Formula & Symmetry & Case & Functional & Computed band-gap energy [eV] & expt. \\
\hline
ordered Cd0.6Hg0.4S0.6Te0.4 & I-4m2, tetragonal & +1.2% uniaxial strain along [001] & r2SCAN & 0.22 & - \\
ZrSnPtSe6 & P3m1 & +1% biaxial strain in the (0001) plane & HSE06+D3 & 0.54 & - \\
Ir4Pt6Ni2CuAu3 & P1, triclinic & - & PBEsol & 0.00 & - \\
BeMg3S4 & P-43m, cubic & - & HSEsol & 4.55 & - \\
C13H16Ru & P-1, triclinic & - & LDA & 3.07 & - \\
Ni5TiS2 & I4/mmm, tetragonal & - & rev-vdW-DF2 & 0.00 & - \\
Sc4PdNi3 & R-3m, rhombohedral & -3% biaxial strain in the (0001) plane & HSE06 & 0.00 & - \\
delafossite AgInO2 & - & - & r²SCAN50 & 4.69 & band gap 2.05 eV (3-layer polytype, powder, diffuse reflectance) \\
Cs3SO4F & P-43m, cubic & - & MN12-SX & 5.54 & - \\
CuIr7 & Fm-3m, cubic & -2% biaxial strain in the (001) plane & optB88-vdW & 0.00 & - \\
ScPtAuCu & Pmmm, orthorhombic & +0.75% biaxial strain in the (001) plane & PBEsol & 0.00 & - \\
ScHfNO2 & I2_12_12_1, orthorhombic & - & r2SCAN & 2.70 & - \\
IrSbTe & P2_13, cubic & +1% biaxial strain in the (111) plane & r²SCANh & 1.41 & - \\
Mn2FePd9 & P-3m1 & - & HISS & 0.00 & - \\
Ti2Fe2Ir2SnAl & P-4m2, tetragonal & -1% uniaxial strain along [110] & PBEsol & 0.00 & - \\
ordered In0.125Ga0.375Al0.5N & P3m1, trigonal & at 12 GPa & TASK & 2.50 & - \\
In3AuAl3Ge2 & P-62m & +1.2% biaxial strain in the (10-10) plane & HSE06 & 0.00 & - \\
Sc2InGaO6 & R3 & +1.5% uniaxial strain along [11-20], other dimensions held & r2SCAN & 3.77 & - \\
CoAl6Ge2 & P-62m, hexagonal & P-62m order with 42% unlike pairs & TASK & 0.00 & - \\
YLiO2 & P63/mmc & - & GW (G0W0@PBE) & 4.99 & - \\
TaNb3Mo3Al & R3, rhombohedral & +1.5% biaxial strain in the (11-20) plane, other dimensions held & PBEsol & 0.00 & - \\
TaAgCu4 & F-43m, cubic & - & HSE06 & 0.00 & - \\
CdTe & P42/mnm & +2.25% shear strain between [001] and [110] & PBEsol & 0.79 & unstrained CdTe (phase not stated): band gap 1.5 eV (rounded value) \\
ordered Be2ZnSe2.5Te0.5 & P3m1, trigonal & +1% biaxial strain in the (0001) plane & PBEsol & 1.89 & - \\